crystal & symmetry & system & theory & remark & result & experiment \\
\hline
Ca6ZrSe2S6 & Fm-3m & - & HISS+SOC & - & bulk modulus 52 GPa & - \\
LiZnSBr & P3m1 & - & r2SCAN & doubtful & directionally averaged hole effective mass (harmonic mean) 0.476 m_e & - \\
Ti₂Pt₂TlSb & I4̄2d & - & HSE06 & - & calculated minimum direct band gap 1.157 eV & - \\
Ta₂NbPd & P4/mmm & - & vdW-DF-cx & - & volume 16.8 Å³ per atom & - \\
Zr₃Co & Cmcm & - & PBEsol & - & volume 19.0 Å³ per atom & volume = 19.83 Å³/atom (diffraction) \\
V3Mo5 & P4/mmm & -1% biaxial strain in the (001) plane & PBEsol & - & frequency of the lowest Γ-point optical mode (negative values denote imaginary frequencies) 72.98 1/cm & - \\
HfO₂ & Pmn2₁ & +1.12% shear, axes [100] and [010] & TM & - & energy relative to the unstrained structure 0.400 meV per atom; shear stress component 1.032 GPa & - \\
Mg₄OTe₃ & R3m & - & PBEsol & - & electron effective mass m* 0.19 m_e & - \\
VWTiRu & F4̄3m & - & PET-OMAD-S (machine-learned potential) & - & ΔEf -0.12 eV atom⁻¹ & - \\
Na₃VS₃Se & R3m & - & DSH & - & calculated band gap 5.56 eV & - \\
NbP & I4₁md & - & PET-OMAD-S (machine-learned potential) & - & bulk modulus 178 GPa & bulk modulus = 207 GPa (synchrotron XRD in a diamond anvil cell) \\
In2Ga3BP6 & Pmm2 & on the lattice of In2Ga3BAs6 & PET-MAD-S 1.6 (machine-learned potential) & without LO-TO splitting & top zone-centre optical mode 572 1/cm & - \\
WN & P63/mmc & - & HISS & doubtful: it includes the strain energy of another functional's geometry & energy difference ΔE with respect to the Cm phase 224.9 meV per atom & - \\
BaCa₂Bi₂ & P3̄m1 & - & PBEsol & - & ΔEf -0.94 eV atom⁻¹ & - \\
MnGaF6 & R-3 & - & WC & doubtful: it includes the strain energy of another functional's geometry & ΔEf -2.52 eV atom⁻¹ & - \\
V₄Cr₂N₃ & C2 & - & PBEsol & - & volume 9.9 Å³ per atom & - \\